Q: What does PBE, for the best-conducting or the mean polarisation give for the Sc-Ni compound ScNi [Pm-3m] (wavelength: 800, thickness: 10)?
A: The lowest plasmon energy for the most conductive or the average polarisation is 12.72 eV.

Task: estimate the HSE result for elpasolite F6LuNaRb2.
Answer: calculated direct band gap 8.65 eV

Task: estimate the Boltzmann equation in PET-MAD, on a structure that the potential relaxed and DFT didn't result for LiLuS2 [R-3m] (temperature: 300).
Answer: directionally averaged lattice contribution to the thermal conductivity at room temperature (MLFF + BTE) 2.92 W/(m K), largest eigenvalue of the κl tensor at room temperature (MLIP + BTE) 3.73 W/(m K), MLIP-BTE phonon thermal conductivity at room temperature, minimised over all directions 1.31 W/(m K), lattice thermal conductivity anisotropy ratio κ_max/κ_min at room temperature (BTE, machine-learned potential) 2.86, average lattice thermal conductivity without isotope scattering at room temperature from the Boltzmann transport equation with a machine-learned interatomic potential 2.93 W/(m K) and mean ratio of phonon linewidth to phonon frequency at room temperature from the Boltzmann equation with MLIP force constants 6.5 %

Task: estimate the Boltzmann equation in PET-MAD, on a structure that the potential relaxed and DFT didn't, with Cu's mass set to 6.9 result for Li3Sr2Cu2N3 (lithium strontium copper nitride) [Cmmm] (temperature: 300, mass of: Cu, mass: 6.9).
Answer: coherence fraction κC/κL at room temperature (MLIP, BTE, one element's mass changed) 3 %, MLP-BTE ratio of four-phonon to total scattering for heat-conducting modes at room temperature, with the mass of one atomic species altered 8 % and phonon MFP at 50% κL accumulation at room temperature from the MLIP-based BTE with the atomic mass of one element modified 17.2 nm

Task: estimate the the Wannier-Mott model (on r²SCAN's masses and permittivity) result for Na2Cu2ZnTe3 (sodium copper zinc telluride) [P6_3mc].
Answer: Wannier exciton Bohr radius aX 36.3 Å and Wannier-Mott exciton binding energy 0.027 eV

Q: What does LDA give for AcSeTe [P4/nmm]?
A: The calculated band-gap energy is 0.00 eV.

Q: What does r²SCAN give for Na2MgSnS4 (sodium magnesium tin sulfide) [I-42m] (remark: without LO-TO splitting)?
A: The highest optical phonon frequency at Γ is 355 cm^-1.

Q: What does r²SCAN give for TaWRh2Si2 (tantalum tungsten rhodium silicide) [P2_1/m]?
A: The net magnetization is 0.00 μB/atom.

Task: estimate the r²SCAN result for Ge2N3Na [Cmc2_1].
Answer: conduction-band density of states effective mass 0.28 m_e, electron effective mass in the lightest direction 0.26 m_e, maximum directional electron effective mass 0.31 m_e, interband spacing to the next-higher band at the electron band edge 1.98 eV, hole density-of-states effective mass 8.09 m_e and effective hole mass mh* along the direction of smallest mass 1.69 m_e

Task: estimate the HSE result for zinc carbodiimide (ZnCN2) [R3m].
Answer: calculated band-gap energy 4.68 eV
Measurements on ZnCN2 (I-42d) find a band gap of 4.32 eV (indirect gap).

Q: What does r²SCAN+rVV10 give for B2MoO6 [Cm]?
A: The lowest optical phonon frequency is 119 cm^-1, the maximum phonon frequency ω_max at Γ (with NAC) is 1489 cm^-1 and the total bandwidth of hyperbolic dispersion is 587 cm^-1.

Task: estimate the r²SCAN, of the electrons alone, at long wavelengths result for BF6Na3 [Fm-3m].
Answer: Δn 0.000 and refractive index (RI) 1.392